DFT-PBE gives lead zirconate titanate 50/50 (P4mm) a volume of 14.3 Å³/atom.

Buckingham (force field) gives rutile titanium(IV) oxide (P42/mnm) (at p = 5 GPa) a volume of 9.9 Å³/atom. When TiO2 (P42/mnm) at ambient pressure is measured, the volume is 10.41 Å³/atom (diffraction).

MACE-MPA-0 (machine-learned potential) predicts that ZrTi3N4 (R-3m) (-1.6% biaxial strain in the (0001) plane) has a volume of 10.0 Å³/atom.

MACE-MPA-0 (machine-learned potential) predicts that CaAg2O2 (C2/c) has a volume of 18.9 Å³/atom.

MACE-MPA-0 (machine-learned potential) predicts that GeIn2S2Te2 (Imm2) has a volume of 27.0 Å³/atom.

DFT-PBE predicts that CsRbSc2Se4 (C2/m) (-0.5% uniaxial strain along [001]) has a volume of 28.9 Å³/atom.

PET-OMat-S (machine-learned potential) predicts that Cu3W4 (Fmm2) has a volume of 14.5 Å³/atom.

DFT (LDA) predicts that HfSeTe (P-6m2) (-1.5% (0001) biaxial strain) has a volume of 25.1 Å³/atom.

DFT-PBEsol predicts that TiZr2GeO8 (Cm) (-3.6% (010) biaxial strain) has a volume of 12.4 Å³/atom.

LAK gives mercury(II) sulfide (P3121) (at p = 1 GPa) a volume of 22.9 Å³/atom. When HgS (P3221) at ambient pressure is measured, the volume is 23.55 Å³/atom (diffraction).

DFT-PBEsol gives GeSiC2 (P63mc) a volume of 11.2 Å³/atom.

MACE-MPA-0 (machine-learned potential) predicts that Nb3TaAsP3 (Pmm2) (uniaxial strain ∥ [100]: -1.5%) has a volume of 15.9 Å³/atom.